According to the RPA on the volume (on PBEsol's orbitals), Na2MgSi5O12 (space group C2, monoclinic) has a volume by the RPA of 10.13 Å³ per atom. Measurements on Na2MgSi5O12 (P2/c) find a volume of 10.20 Å³/atom (diffraction).

At the the RPA on the volume (on PBEsol's orbitals) level, LiVSiO5 (space group P21/m) shows a volume by the RPA of 11.30 Å³ per atom.

At the the RPA on the volume (on PBEsol's orbitals) level, Na4HgP2 (space group R-3m, rhombohedral) shows a volume by the RPA of 25.84 Å³ per atom. As measured, Na4HgP2 (R-3m) has a volume of 26.32 Å³/atom (diffraction).

At the the RPA on the volume (on PBEsol's orbitals) level, K2BaSnTe4 (space group I-42m) shows a volume by the RPA of 36.92 Å³ per atom.

At the the RPA on the volume (on PBEsol's orbitals) level, NaLiO (space group Pnma, orthorhombic) shows a volume by the RPA of 9.89 Å³ per atom.

At the the RPA on the volume (on PBEsol's orbitals) level, kesterite copper zinc germanium sulfide shows a volume by the RPA of 18.58 Å³ per atom.

At the the RPA on the volume (on PBEsol's orbitals) level, thallium(I) chloride (space group P63/mmc, hexagonal) shows a volume by the RPA of 32.67 Å³ per atom. In experiments on TlCl (Pm-3m), the volume is 29.68 Å³/atom (diffraction).

According to the RPA on the volume (on PBEsol's orbitals), NaCoSnO4 (space group P4122, tetragonal) has a volume by the RPA of 11.72 Å³ per atom.

At the the RPA on the volume (on PBEsol's orbitals) level, Cs2IBr5 (space group R-3m, rhombohedral) shows a volume by the RPA of 37.31 Å³ per atom.

According to the RPA on the volume (on PBEsol's orbitals), magnesium hexafluorozirconate (space group Cmcm, orthorhombic) has a volume by the RPA of 17.31 Å³ per atom.

At the the RPA on the volume (on PBEsol's orbitals) level, Li3OF (space group R-3m, rhombohedral) shows a volume by the RPA of 8.74 Å³ per atom.

At the the RPA on the volume (on PBEsol's orbitals) level, BaSeF (space group C2/m, monoclinic) shows a volume by the RPA of 24.32 Å³ per atom.

At the the RPA on the volume (on PBEsol's orbitals) level, trirutile lithium hexafluorotitanate shows a volume by the RPA of 10.59 Å³ per atom. Measurements on it find a volume of 10.64 Å³/atom (diffraction).

According to the RPA on the volume (on PBEsol's orbitals), NaCl-type barium polonide has a volume by the RPA of 44.78 Å³ per atom.

At the the RPA on the volume (on PBE's orbitals) level, rubidium fluoride (space group Pm-3m, cubic) shows a volume by the RPA of 19.02 Å³ per atom. As measured, RbF (Fm-3m) has a volume of 22.43 Å³/atom (diffraction).

According to the RPA on the volume (on PBEsol's orbitals), Li2PtF6 (space group P42/mnm) has a volume by the RPA of 10.92 Å³ per atom. Experiment gives Li2PtF6 (P42/mnm) a volume of 10.93 Å³/atom (150 K, diffraction).

At the the RPA on the volume (on PBEsol's orbitals) level, CsRbAt2 (space group I41/amd, tetragonal) shows a volume by the RPA of 55.93 Å³ per atom.

At the the RPA on the volume (on PBEsol's orbitals) level, Li2ThN2 (space group P-3m1, trigonal) shows a volume by the RPA of 13.04 Å³ per atom. In the lab, Li2ThN2 (P-3) shows a volume of 13.11 Å³/atom (diffraction).

At the the RPA on the volume (on PBEsol's orbitals) level, RbLi3TiO4 (space group P-1, triclinic) shows a volume by the RPA of 11.37 Å³ per atom.

At the the RPA on the volume (on PBEsol's orbitals) level, Na6(C2)(CN2)2 (space group C2/m, monoclinic) shows a volume by the RPA of 13.53 Å³ per atom.

At the the RPA on the volume (on PBEsol's orbitals) level, Na3LiGe2O6 (space group P21, monoclinic) shows a volume by the RPA of 13.13 Å³ per atom.

At the the RPA on the volume (on PBEsol's orbitals) level, FrCs2AgAt4 (space group Cm, monoclinic) shows a volume by the RPA of 48.57 Å³ per atom.

At the the RPA on the volume (on PBEsol's orbitals) level, FrCs4AgBi2 (space group R-3m, rhombohedral) shows a volume by the RPA of 46.97 Å³ per atom.

At the the RPA on the volume (on PBEsol's orbitals) level, KNaSO4 (space group P-3m1, trigonal) shows a volume by the RPA of 13.78 Å³ per atom. When KNaSO4 (P3m1) is measured, the volume is 13.96 Å³/atom (diffraction).

According to the RPA on the volume (on PBE's orbitals), lutetium oxyfluoride (space group R-3m, rhombohedral) has a volume by the RPA of 12.73 Å³ per atom.

According to the RPA on the volume (on PBEsol's orbitals), RbGaSnTe4 (space group I222, orthorhombic) has a volume by the RPA of 38.37 Å³ per atom.

At the the RPA on the volume (on PBEsol's orbitals) level, Cs2TeAt4I2 (space group I4/mmm, tetragonal) shows a volume by the RPA of 46.21 Å³ per atom.

At the the RPA on the volume (on PBEsol's orbitals) level, Li14Si3O13 (space group C2) shows a volume by the RPA of 9.28 Å³ per atom.

According to the RPA on the volume (on PBEsol's orbitals), Mg2Al2Se5 (space group P-3m1) has a volume by the RPA of 23.37 Å³ per atom.

At the the RPA on the volume (on PBEsol's orbitals) level, SrCaNCl (space group R-3m, rhombohedral) shows a volume by the RPA of 20.88 Å³ per atom.

At the the RPA on the volume (on PBEsol's orbitals) level, hexagonal lanthana shows a volume by the RPA of 16.41 Å³ per atom. Measurements on La2O3 (Ia-3) find a volume of 18.62 Å³/atom (diffraction).

According to the RPA on the volume (on PBEsol's orbitals), NaSCN (space group Pnma) has a volume by the RPA of 18.66 Å³ per atom. In experiments on it, the volume is 19.36 Å³/atom (diffraction).